PET-OMat-S (machine-learned potential) predicts that cubic Al1 Cu1 Ru1 (F-43m) has a formation energy from the elements of 0.29 eV per atom.
DFT (PBEsol) predicts that monoclinic Nb7 V1 (P2/m) (uniaxial strain ε = +2.4% along [010]) has a longest Nb bond length in the first coordination shell of 3.305 Å and a mean lateral strain ε_lat of -1.078 %.
rSCAN predicts that an atomically thin sheet of Hf1 S1 Se1 (remark: doubtful) has an electron affinity χ of 4.99 eV.
TPSS gives hexagonal N2 Si1 Zn1 (P-6m2) (pressurized to 4 GPa) a calculated band-gap energy of 0.00 eV.
r2SCAN meta-GGA predicts that hexagonal Cu1 Ti1 (P-6m2) has a density of electronic states g(E) within roughly 0.2 eV on either side of the Fermi level of 1.030 states/eV per atom and a ⟨vF⟩ of 3.086 10⁵ m/s.
r²SCAN+rVV10 predicts that hexagonal Mo1 Se2 Te2 Ti1 (P-6m2) (in the WMoSe2Te2 lattice) has a density of electronic states g(E) within roughly 0.2 eV on either side of the Fermi level of 0.399 states/eV per atom.
DFT-LDA predicts that Mn3Co6Ga2Sn (P-3m1) (on the lattice of Mn3Co6Ga2Ge) has a net spin moment of 1.09 μ_B/atom.
HSE06@PBE gives monoclinic ordered W0.25Mo0.75STe (Pm) (biaxial ε∥ = +3%, (001) plane) a calculated band-gap energy of 0.85 eV.
revTPSS gives tetragonal ordered CdSe0.5Te0.5 (P-4m2) (remark: doubtful: it includes the strain energy of another functional's geometry) an energy relative to the R3m ordering of -3.642 meV per atom.
PET-OMAD-S (machine-learned potential) predicts that trigonal Al1 Ga1 In1 P3 (P3m1) has a formation energy from the elements of -0.36 eV per atom.
DFT (PBEsol) predicts that hexagonal Ge1 Ir3 Si2 Ti3 (P-6) has a ρ_calc of 10.81 g/cm^3, an average nearest-neighbor distance of 2.486 Å, a cell length a of 6.329 Å, a unit-cell edge length c of 3.758 Å and an average distance from the Ir site to its 12 nearest neighbors of 2.731 Å.
DFT (PBE) predicts that hexagonal Re1 S4 W1 (P-6m2) (pressurized to 2 GPa) has a density of electronic states g(E) within roughly 0.2 eV on either side of the Fermi level of 0.572 states/eV per atom.
PET-OMat-S (machine-learned potential) predicts that B2 FeAl (biaxial ε∥ = -0.8%, (001) plane) has a V/N of 11.8 Å³/atom. Experimentally, unstrained FeAl (Pm-3m) has a volume of 12.32 Å³/atom (diffraction).
GW (G0W0@PBEsol) predicts that rhombohedral As1 Br1 Na1 Y1 (R3m) has a calculated band-gap energy of 2.85 eV.
WC gives Fe2CoNi (P4/mmm) a density of electronic states g(E) within roughly 0.2 eV on either side of the Fermi level of 1.188 states/eV per atom, a ⟨vF⟩ of 2.448 10⁵ m/s, a spin polarization near the Fermi level of -74.99 % and a max. atomic spin moment ms of 2.691 μ_B.
DFT-LDA predicts that trigonal S2 Se2 Sn1 V1 (P3m1) (biaxial ε∥ = +0.8%, (0001) plane) has a net spin moment of 0.17 μ_B/atom.